{"formula": "ordered Sn0.125Si0.875", "sg": "#215", "case": "+0.5% biaxial strain in the (001) plane", "xc": "DFT (LDA)", "remark": "doubtful: the gap is so narrow that the bands may be crossed or inverted", "theoretical E_g^dir [eV]": 0.107}
{"formula": "La2AgCuSb4", "sg": "#115", "xc": "DFT (PBE)", "E_form [eV atom⁻¹]": -0.73}
{"formula": "YNbO4", "sg": "#65", "xc": "DFT (PBEsol)", "a-axis lattice constant [angstrom]": 6.891, "lattice parameter b [angstrom]": 7.091, "cell length c [angstrom]": 3.215, "ρ_calc [g/cm³]": 5.196, "average nearest-neighbor distance ⟨d_NN⟩ [angstrom]": 2.018, "minimum first-shell coordination distance d_min of O [angstrom]": 1.938, "measured": "YNbO4 (β-fergusonite, C2/c): density = 5.57 g/cm³ (calculated from cell)"}
{"formula": "4H-SiC", "sg": "#186", "case": "at 5 GPa", "xc": "DFT (r2SCAN)", "theoretical E_g^dir [eV]": 3.797, "measured": "SiC (3C, F-43m) at ambient pressure: smallest direct gap = 6.0 eV (298 K)"}
{"formula": "TiCu", "sg": "Amm2", "case": "-3% uniaxial strain along [100]", "xc": "PET-OMAD-S (machine-learned potential)", "V/N [Å^3/atom]": 13.7, "measured": "unstrained TiCu (P4/mmm): volume = 14.08 Å³/atom (diffraction)"}
{"formula": "PbRuSe4", "sg": "Cmmm", "xc": "MACE-MPA-0 (machine-learned potential)", "E_form [eV atom⁻¹]": -0.04}
{"formula": "PtPd2NiSi4", "sg": "Pm", "xc": "DFT (r2SCAN)", "near-Fermi-level density of states (DOS, window half-width ≈ 0.2 eV) [states/eV per atom]": 0.264}
{"formula": "BaCaSn2O6", "sg": "P4/mmm", "case": "on the lattice of BaPbSn2O6", "xc": "DFT (PBE)", "theoretical E_g^dir [eV]": 1.827}
{"formula": "PbNi2O3", "sg": "#65", "case": "at 4 GPa", "xc": "DFT (r2SCAN)", "V/N [Å^3/atom]": 12.9}
{"formula": "ordered In0.25Ga0.5Al0.25Sb", "sg": "#1", "case": "P1 order with 67% unlike pairs", "xc": "MACE-MPA-0 (machine-learned potential)", "E_form [eV atom⁻¹]": -0.15}
{"formula": "ordered In0.25Ga0.75P", "sg": "#156", "xc": "PET-MAD-S 1.6 (machine-learned potential)", "V/N [Å^3/atom]": 21.6}
{"formula": "PtSn4", "sg": "Ccce", "case": "+1.5% biaxial strain in the (001) plane", "xc": "DFT (PBEsol)", "V/N [Å^3/atom]": 25.2, "measured": "unstrained PtSn4 (Ccce): volume = 23.39 Å³/atom (diffraction)"}